First-principles data

DFT-r2SCAN predicts that Cu2HgSiTe2S2 [C2] has a donor level depth E$_{C}$ − E$_{D}$ (hydrogenic model) of 6.6 meV, a donor Bohr radius of 71.3 Å and a static dielectric constant for point-charge screening of 15.3. r2SCANh gives AlBi3O6 [No. 9] a calculated energy band gap of 4.0 eV. DFT-HSE06 gives Hg$_{2}$SeS [P$\bar{4}$m2] a calculated energy band gap of 0.0 eV. DFT-r2SCAN gives RbGaPo2 [I4/mcm] a mass density of 6.37 g/cm3, a decomposition energy ΔE$_{d}$ (compound minus competing phases) of -37 meV/atom and an atomisation energy per atom of 2.65 eV atom⁻¹. DFT-r2SCAN gives MgZrN2 [R-3m] a mass density of 5.20 g/cm3, a decomposition energy ΔE$_{d}$ (compound minus competing phases) of 11 meV/atom and an atomisation energy per atom of 5.84 eV atom⁻¹. DFT-HSE06 gives Cu$_{2}$SiTe$_{3}$ [Cmc2$_{1}$] a calculated energy band gap of 1.1 eV. r2SCAN+rVV10 predicts that AuCs$_{2}$ [P$\bar{3}$m1] has a layer exfoliation energy of 14.6 meV/Å² and an exfoliation energy E$_{exf}$ (dispersion term omitted) of 11.0 meV/Å². DFT (LDA) predicts that hexagonal GaInO$_{3}$ [P6$_{3}$/mmc] has an enthalpy of formation of -2.0 eV atom⁻¹. an optimally tuned hybrid (PBE-based) gives Bi$_{4}$Sr$_{3}$Sb$_{2}$O$_{18}$ [P321] a tuned SR EXX fraction of 20.0 % and a Wannier function spread (tuning orbital) of 0.97 Å². DFT-PBEsol gives Pd$_{2}$Zr$_{3}$LiN [Fd$\bar{3}$m] a B$_{0}$ of 153 GPa. r2SCAN+U gives InFe$_{15}$GdSi$_{15}$O$_{48}$ [P1] (remark: the magnetic order is undecided) a net spin moment of 0.2 μB/atom. DFT-HSE06 predicts that ZnCu$_{2}$GeO$_{4}$ [P2/c] has a calculated energy band gap of 2.1 eV. DFT-r2SCAN predicts that Bi$_{7}$Rb$_{3}$O$_{9}$Te$_{3}$ [P6$_{3}$] has an optical dielectric constant calculated with r2SCAN of 5.07. r2SCAN+rVV10 predicts that Zn4As2Se [I-42d] has an enthalpy of formation of -0.3 eV atom⁻¹. DFT-r2SCAN predicts that Sc$_{4}$CsGeN$_{3}$ [Cmcm] has a net spin moment of 0.0 μB/atom. r2SCAN+rVV10 gives AlBeZnAgTe$_{4}$ [Pc] an average volume per atom of 28 Å³ per atom. r2SCAN+rVV10 predicts that orthorhombic indium monosulfide has a net spin moment of 0.0 μB/atom. DFT-HSE06 predicts that Sr2Bi2O5 [Pnma] has a calculated energy band gap of 3.3 eV. DFT-r2SCAN gives Pb12O17 [P-1] a net spin moment of 0.0 μB/atom. DFT-r2SCAN predicts that ReW$_{3}$Zr$_{2}$(110) [Pmma] has a surface energy γ of 3.3 J m-2. a Pourbaix diagram (r2SCAN+U, with tabulated energies of ions and oxides) gives GaIrV2O8 [C2/m] (pH: 7) a Pourbaix decomposition energy at pH 7 and 1.23 V of 0.11 eV atom⁻¹, a dissolved plus gaseous atom fraction on an O- and H-free basis (pH = 7, E = 1.23 V) of 50 % and a volume ratio of oxygen-containing solid products to the parent phase at pH 7 and 1.23 V of 0.4. DD-r2SCANH with spin-orbit coupling predicts that CaSnI4 [P2/m] has an offset of the lowest direct gap above the band gap computed with DD-r²SCANH of 0.12 eV. DFT-r2SCAN predicts that SnSc$_{2}$NaO$_{2}$ [P$\bar{3}$m1] has a mass density of 4.73 g/cm3, an atomisation energy per atom of 5.15 eV atom⁻¹ and an electronic density of states at the Fermi level N(E$_{F}$) of 0.392 per eV per atom. DFT-r2SCAN predicts that GaBeRu$_{3}$Si [P3m1] has a mass density of 9.27 g/cm3, a decomposition energy ΔE$_{d}$ (compound minus competing phases) of 63 meV/atom, an atomisation energy per atom of 5.46 eV atom⁻¹ and an electronic density of states at the Fermi level N(E$_{F}$) of 0.72 per eV per atom.